DFT results

According to hybrid DFT (HSE06), hcp xenon (space group P6<sub>3</sub>/mmc) has a calculated least direct gap of 7.40 eV and a calculated band gap with spin-orbit coupling of 6.93 eV. Experiment gives Xe (Fm-3m) a band gap of 9.28 eV (experimental value quoted from Haensel et al.) and a band gap of 9.33 eV (limit of the j=3/2 exciton series).

According to DFT (r2SCAN), Mg<sub>2</sub>AlF<sub>7</sub> (space group C2/m) has a calculated least direct gap of 8.12 eV.